First-principles data

DFT-PBE gives tetragonal CoZr4As in P4/mcc a net spin moment of 0.00 Bohr magnetons per atom.
DFT (r2SCAN) gives tetragonal Pt2ZrCo2 in I4/mmm a net spin moment of 0.71 Bohr magnetons per atom.
revPBE predicts that trigonal MnMoP2 in P-3m1 has a net spin moment of 0.40 Bohr magnetons per atom.
WC predicts that GdY2N3 in P-3m1 has a net spin moment of 1.17 Bohr magnetons per atom.
DFT-PBE gives rhombohedral bismuth manganite in R3m ((11-20)-plane biaxial strain: -3%, cell clamped out of plane) a net spin moment of 0.80 Bohr magnetons per atom. In experiments on unstrained BiMnO3 (monoclinic distorted perovskite, C2/c), the saturation moment per atom is 0.784 μB (magnetization).
DFT-PBE predicts that cubic Al2PtTi in Fm-3m (lattice fixed to that of TiNiAl2) has a net spin moment of 0.53 Bohr magnetons per atom.
DFT-PBEsol gives a 2D form of CoBrCl a net spin moment of 1.00 Bohr magnetons per atom.
rev-vdW-DF2 predicts that orthorhombic vanadium(III) oxychloride in Pmmn ((001) biaxial strain, ε = -1.6%) has a net spin moment of 0.67 Bohr magnetons per atom.
PBE+U gives Gd2Ni17Si9 in Fmmm a net spin moment of 0.51 Bohr magnetons per atom.
DFT-PBE gives RuCoSn2 in P6/mmm a net spin moment of 0.22 Bohr magnetons per atom.
DFT (r2SCAN) predicts that monoclinic Cr2La2O7 in Cc has a net spin moment of 0.36 Bohr magnetons per atom.
DFT (r2SCAN) predicts that orthorhombic NiScSr2O5 in Ima2 has a net spin moment of 0.00 Bohr magnetons per atom.
DFT (LDA) gives trigonal SnVS4 in P3m1 (lattice fixed to that of VSnSe4) a net spin moment of 0.17 Bohr magnetons per atom.
DFT (r2SCAN) predicts that rhombohedral VCrO3 in R3c (+3% [1-100]/[11-20] shear strain) has a net spin moment of 0.20 Bohr magnetons per atom.
HSE03 gives trigonal MnHgS2 in P3m1 (remark: not the ground state) a net spin moment of 1.25 Bohr magnetons per atom.
PBE+U predicts that monoclinic Co2Bi2BaO7 in C2 has a net spin moment of 0.00 Bohr magnetons per atom.
DFT-PBEsol predicts that orthorhombic Bi4Mn2MgCa in Pmm2 (under 6 GPa) has a net spin moment of 0.00 Bohr magnetons per atom.
DFT-PBEsol predicts that NiAs-type chromium monotelluride (+2.25% [11-20]/[0001] shear strain) has a net spin moment of 1.91 Bohr magnetons per atom. Experiment gives unstrained CrTe (P63/mmc) a saturation moment per atom of 1.25 μB.
rVV10 gives MoReTe4 in P-6m2 (at 0.5 GPa) a net spin moment of 0.09 Bohr magnetons per atom.
optB88-vdW gives Fe7Pt in Cmmm a net spin moment of 2.17 Bohr magnetons per atom.
DFT-PBE gives trigonal NiPtCo in P3m1 a net spin moment of 0.92 Bohr magnetons per atom.
DFT (LDA) gives monoclinic Cr3Se4 in C2/m (+1.6% uniaxial strain along [010], other dimensions held) a net spin moment of 1.43 Bohr magnetons per atom.
DFT-PBE predicts that hexagonal ReWSe2Te2 in P-6m2 has a net spin moment of 0.00 Bohr magnetons per atom.
DFT (r2SCAN) gives RhCo in Fd-3m a net spin moment of 1.25 Bohr magnetons per atom.
DFT-PBEsol predicts that FeLa2BiO6 in R-3 has a net spin moment of 0.49 Bohr magnetons per atom.
DFT (r2SCAN) predicts that tetragonal Ni3Co3Fe2 in P-4m2 has a net spin moment of 1.60 Bohr magnetons per atom.
PBE+U predicts that rhombohedral VBi2NiO6 in R3 has a net spin moment of 0.30 Bohr magnetons per atom.
revTPSS gives NbVO4 in Cmmm (+0.75% uniaxial strain along [001]) a net spin moment of 0.33 Bohr magnetons per atom.
DFT (r2SCAN) gives CsMnBi in P4/nmm a net spin moment of 0.00 Bohr magnetons per atom.
DFT (r2SCAN) predicts that tetragonal Fe2Sb in P4/nmm has a net spin moment of 1.78 Bohr magnetons per atom.
PW91 gives Co3O4 in Fd-3m (+1.6% biaxial strain in the (111) plane) a net spin moment of 0.00 Bohr magnetons per atom.
DFT-PBE predicts that Ni8PI in P-4 (on the lattice of Pd8PI) has a net spin moment of 0.36 Bohr magnetons per atom.